| Compound | Space group | Case | Method | Remark | Result | experimental value |
|---|---|---|---|---|---|---|
| HfSSe | P3m1 | - | PBE+D3(BJ) | - | stiffness matrix element C33 44.84 GPa; stiffness matrix element C44 12.71 GPa | - |
| InTe3 | R3m, No. 160 | - | DFT-PBEsol | - | formation energy 0.0 eV/atom | - |
| Ba2NbZrO6 | P4/mmm, No. 123 | sheared by +6.75% between the [110] and [001] axes | DFT-PBE | - | electronic density of states near the Fermi level (within about 0.2 eV) 0.233 states/eV per atom; strain energy per atom 16.58 meV/atom; τ_shear 5.388 GPa | - |
| ZrPtS4 | - | ultrathin sheet, -2% in-plane uniaxial strain perpendicular to the shortest lattice vector | DFT-PBEsol | - | E_vac − E_CBM 5.1 eV | - |
| Cu2Cd5 | P63/mmc, No. 194 | +1.5% strain along [0001], no Poisson relaxation | DFT-PBE | - | average nearest-neighbor distance ⟨dNN⟩ 2.714 Å; minimum distance from Cu to its nearest neighbors 2.650 Å; longest Cu bond length in the first coordination shell 3.172 Å | - |
| Pt3PdGeSi3 | Pm, No. 6 | -1.5% biaxial strain parallel to (010) | DFT-PBE | - | longest Ge bond length in the first coordination shell 2.940 Å; (010) out-of-plane strain 1.812 % | - |
| Li2TaVS6 | R3 | - | DFT-PBEsol | - | theoretical minimum direct band gap 0.455 eV | - |
| ordered Hf0.5Ti0.5O2 | C2/m, No. 12 | +4.5% biaxial strain parallel to (001), zero out-of-plane strain | DFT-r2SCAN | doubtful | harmonic average of the effective mass of holes over crystal directions 3.683 m0 | - |
| Mg3Pb3S4Se2 | Cm, No. 8 | - | DFT-PBEsol | - | volume per atom 23 Å3/atom | - |
| ZnSnN2 | Pmc21, No. 26 | - | SevenNet-l3i5 (machine-learned potential) | - | volume per atom 14 Å3/atom | - |
| TaWMoP3 | P3m1, No. 156 | - | PET-OMat-S (machine-learned potential) | - | Voigt–Reuss–Hill shear modulus 136.9 GPa; Hill Young's modulus EH 338.1 GPa; stiffness matrix element C11 324.4 GPa; stiffness matrix element C12 117.5 GPa; stiffness matrix element C13 145.6 GPa; stiffness matrix element C33 489.6 GPa | - |
| CdZn2SSe2 | P3m1, No. 156 | - | HSE06@PBE | - | theoretical minimum direct band gap 2.219 eV | - |
| HfVTi2O8 | Cmmm, No. 65 | - | DFT-PBEsol | - | volume per atom 11 Å3/atom | - |
| In2Te3 | - | ultrathin sheet | HSE06+D3(BJ) | - | E_vac − E_VBM 5.4 eV | - |
| Ag | R-3m | -3% uniaxial strain along [1-100] | EAM (force field) | - | volume per atom 17 Å3/atom | unstrained Ag (Fm-3m): volume 16.87 Å³/atom (diffraction) |
| Pt2Ni2GeSi3 | Pm | +1.5% uniaxial strain along [010], other dimensions held | DFT-r2SCAN | - | electronic density of states near the Fermi level (within about 0.2 eV) 0.224 states/eV per atom | - |